Calculated properties

At the HSE06 level, InAl3P2Sb2 [Cmm2] shows an atomic volume of 25.8 Å^3/atom.

According to r2SCAN, La$_2$Al$_2$S [R$\bar{3}$m] has an atomic volume of 25.8 Å^3/atom.

According to PET-OMat-S (machine-learned potential), SrAl$_2$C$_2$ [P$\bar{3}$m1] (+1.6% (0001) biaxial strain) has an atomic volume of 14.7 Å^3/atom.

At the HSEsol level, Ti3Zn2Al [P4/mmm] shows an atomic volume of 15.1 Å^3/atom.

According to MS-PBEl, Ti$_2$Ru$_3$Al [P4/mmm] has an atomic volume of 14.1 Å^3/atom.

According to PBEsol, Cd2Zn3S5 [R3m] has an atomic volume of 21.3 Å^3/atom.

According to MACE-MPA-0 (machine-learned potential), Nb$_2$RuNiSn$_2$ [I$\bar{4}$2d] has an atomic volume of 19.1 Å^3/atom.

At the PBEsol level, CdHg$_3$S$_3$Te [Pmn2$_1$] shows an atomic volume of 27.3 Å^3/atom.

According to HSE06, Li3CuAg2At6 [P31m] has an atomic volume of 36.4 Å^3/atom.

According to SG4, Au$_3$GaSb$_2$ [I4/mmm] has an atomic volume of 21.5 Å^3/atom.

At the PBEsol level, Cs$_2$SICl$_3$Br$_2$ [Fmm2] shows an atomic volume of 32.6 Å^3/atom.

At the LDA level, TaNbV [Imma] shows an atomic volume of 15.9 Å^3/atom.

According to r2SCAN, stannite Cu2CdSiTe4 [I-42m] has an atomic volume of 28.0 Å^3/atom.

At the r2SCAN level, MoTa2V3C3 [P3m1] shows an atomic volume of 12.1 Å^3/atom.

Experimentally, unstrained NiO (Fm-3m) has a volume of 9.08 Å³/atom (diffraction). According to rigid-ion Morse (force field), nickel oxide [R$\bar{3}$m] ([11$\bar{2}$0] axis strained uniaxially by -0.75%) has an atomic volume of 9.2 Å^3/atom.

According to r2SCAN+rVV10, Ba$_2$H$_2$AtCl [P4mm] has an atomic volume of 27.6 Å^3/atom.

According to HSE06, Hg3CdS2Se2 [Cmm2] has an atomic volume of 27.6 Å^3/atom.

When Fe3Pt (Pm-3m) is measured, the volume is 14.49 Å³/atom (diffraction). According to r2SCAN+rVV10, L12 Fe$_3$Pt [Pm$\bar{3}$m] has an atomic volume of 13.0 Å^3/atom.

At the r2SCAN+SOC level, Ti$_3$Te [Pm$\bar{3}$m] shows an atomic volume of 17.6 Å^3/atom.

At the mBEEF level, La2ZrInO [P4/mmm] shows an atomic volume of 23.6 Å^3/atom.

At the PBEsol level, GaAl$_3$As$_4$ [P$\bar{4}$3m] shows an atomic volume of 23.0 Å^3/atom.

According to r2SCAN, Cu3AuN [Pm-3m] has an atomic volume of 12.0 Å^3/atom.

At the vdW-DF2 level, ScAl3N4 [Pm] (+2% biaxial strain in the (100) plane) shows an atomic volume of 12.2 Å^3/atom.

At the MACE-MPA-0 (machine-learned potential) level, K$_3$AlGa$_2$O$_6$ [C2/m] shows an atomic volume of 12.2 Å^3/atom.